Calculated properties

Task: estimate the WC result for ε-FeSi-type NiSi.
Answer: volume per atom 11.2 Å^3/atom
In the lab, NiSi (Pnma) shows a volume of 12.10 Å³/atom (diffraction).

Q: What does GGA-PBEsol give for LiScO$_2$ in P4$_1$2$_1$2, #92?
A: The bulk modulus K is 70 GPa.

Q: What does PET-OMat-S+D3(BJ) (machine-learned potential) give for InGaAlAs$_3$ in Cm, #8?
A: The elastic Debye temperature θ$_D$ is 292.5 K.

Q: What does GGA-PBEsol give for HfIrSi in P$\bar{6}$2m, #189?
A: The volume per atom is 15.4 Å^3/atom.

Q: What does GGA-PBEsol give for ZnMn in Pm$\bar{3}$m, #221?
A: The volume per atom is 12.7 Å^3/atom.
Experimentally, ZnMn (Pm-3m) has a volume of 14.47 Å³/atom (diffraction).

Task: estimate the GGA-PBE result for SnGe3Te4 in C2/m (+1.6% uniaxial strain along [001], other dimensions held).
Answer: calculated electronic band gap 0.00 eV

Q: What does GGA-PBE give for Ti$_4$TeO$_3$ in P$\bar{6}$m2, #187?
A: The DOS near E$_F$ (about ±0.2 eV) is 0.914 states/eV per atom.

Q: What does GGA-PBE give for GeSi$_3$ in P3m1, #156 (-3% (0001) biaxial strain)?
A: The lattice constant a is 3.786 Å, the c-axis lattice parameter is 6.513 Å, the ρ is 3.223 g/cc, the mean nearest-neighbor separation is 2.348 Å, the minimum first-shell distance around Ge is 2.361 Å and the maximum first-shell bond length around germanium is 2.429 Å.

Q: What does PET-OMat-S (machine-learned potential) give for ZrMo2Nb2N5 in Imm2?
A: The volume per atom is 11.0 Å^3/atom.

Q: What does GGA-PBE give for LuSc2N3 in Immm?
A: The volume per atom is 12.2 Å^3/atom.

Q: What does GGA-PBEsol give for Ga$_2$AlN$_3$ in P3m1, #156 (+1.5% biaxial (0001) strain at constant perpendicular cell length)?
A: The CBM effective mass is 0.21 m_e.

Q: What does DFT-LDA give for Mo3NbC3Si in Immm?
A: The DOS near E$_F$ (about ±0.2 eV) is 0.680 states/eV per atom.

Task: estimate the PET-OMat-S (machine-learned potential) result for AgCuCd in Imma, #74 (uniaxial strain ε = -1.5% along [001]).
Answer: volume per atom 17.4 Å^3/atom

Q: What does GGA-PBE give for a sheet of HfS2 (on the lattice of HfSe2)?
A: The CBM depth below vacuum is 4.96 eV.

Q: What does GGA-PBE give for Rb2HfF6 in P-3m1?
A: The average ε$_∞$ is 2.119, the directionally averaged long-wavelength refractive index is 1.456, the double refraction (n$_e$ − n$_o$) is -0.015 and the lowest zone-centre optic mode frequency (negative when imaginary) is -32.87 cm-1.

Task: estimate the MACE-MPA-0 (machine-learned potential) result for ZnGePAs in P3m1, #156.
Answer: Voigt–Reuss–Hill shear modulus 28.02 GPa, VRH-averaged elastic modulus E 73.48 GPa, elastic stiffness constant C$_{11}$ 107.3 GPa, elastic stiffness constant C$_{12}$ 55.07 GPa, elastic stiffness constant C$_{13}$ 30.57 GPa and elastic stiffness constant C$_{33}$ 137.7 GPa

Q: What does GGA-PBEsol give for NaScHfTiO6 in F-43m (remark: doubtful)?
A: The harmonic average of the effective mass of holes over crystal directions is 1.110 m_e.

Q: What does PW91 give for BaSrHfNbO$_6$ in F$\bar{4}$3m, #216 (remark: doubtful: it includes the strain energy of another functional's geometry)?
A: The ΔH$_f$ is -3.31 eV atom⁻¹.

Q: What does DFT-LDA give for zinc-blende ZnO (+3% biaxial (111) strain at constant perpendicular cell length) (remark: without LO-TO splitting)?
A: The highest Γ-point phonon frequency is 362 cm-1.
Experiment gives ZnO (P63mc) a highest zone-centre phonon of 552 cm⁻¹ (the silent B1 mode, at 10 K, by inelastic neutron scattering, on a single crystal).

Q: What does GGA-PBE give for AgCu$_7$O$_4$ in R$\bar{3}$m, #166 (uniaxial strain ε = -3% along [1$\bar{1}$00])?
A: The volume per atom is 14.0 Å^3/atom.

Task: estimate the PBE0@PBE result for LaLuO$_3$ in P3m1, #156 (uniaxial strain ε = +2% along [0001]).
Answer: calculated E$_g$ (direct) 6.942 eV
Measurements on unstrained LaLuO3 (perovskite, Pnma) find an optical gap of 5.6 eV.

Task: estimate the r2SCANh result for cubic Cs2RbInF6 in Fm-3m (-1.5% uniaxial strain along [111]).
Answer: calculated E$_g$ (direct) 7.648 eV

Q: What does HSE06@PBE give for CdHgZnSe$_3$ in Imm2, #44?
A: The calculated E$_g$ (direct) is 0.972 eV.

Q: What does LAK give for V$_2$W$_3$ in C2/m, #12 (uniaxial strain ε = +1.2% along [001])?
A: The DOS near E$_F$ (about ±0.2 eV) is 0.635 states/eV per atom.

Q: What does GGA-PBE give for Sc3GaN4 in C2/m (at 6 GPa)?
A: The lattice constant a is 10.30 Å, the cell length b is 3.125 Å, the c-axis lattice parameter is 5.430 Å, the ρ is 5.016 g/cc and the mean nearest-neighbor separation is 2.188 Å.

Task: estimate the GGA-PBEsol result for fluorite-type CoSi2 in Fm-3m (-3% uniaxial strain along [111], other dimensions held).
Answer: mean nearest-neighbor separation 2.258 Å, minimum first-shell distance around Si 2.258 Å and maximum first-shell bond length around silicon 2.284 Å

Q: What does DFT-LDA give for Al$_2$Cu in P$\bar{3}$m1, #164 (-2% (0001) biaxial strain)?
A: The volume per atom is 13.5 Å^3/atom.
Experimentally, unstrained Al2Cu (I4/mcm) has a volume of 14.96 Å³/atom (diffraction).

Q: What does GGA-PBEsol give for rock-salt TiC in Fm-3m (at 4 GPa)?
A: The volume per atom is 9.8 Å^3/atom.
When TiC (Fm-3m) at ambient pressure is measured, the volume is 10.13 Å³/atom (diffraction).

Q: What does GGA-PBE give for GaAlSe$_3$ in R32, #155?
A: The ΔH$_f$ is -0.58 eV atom⁻¹.

Q: What does MACE-MPA-0 (machine-learned potential) give for MnPtPd2Fe4 in Pmmm?
A: The Voigt–Reuss–Hill shear modulus is 69.34 GPa and the VRH-averaged elastic modulus E is 180.9 GPa.

Task: estimate the PW91 result for RuNiSi$_4$ in R$\bar{3}$m, #166 (pressurized to 12 GPa).
Answer: calculated electronic band gap 0.00 eV

Q: What does revPBE give for rock-salt CsBr in Fm-3m?
A: The volume per atom is 50.4 Å^3/atom.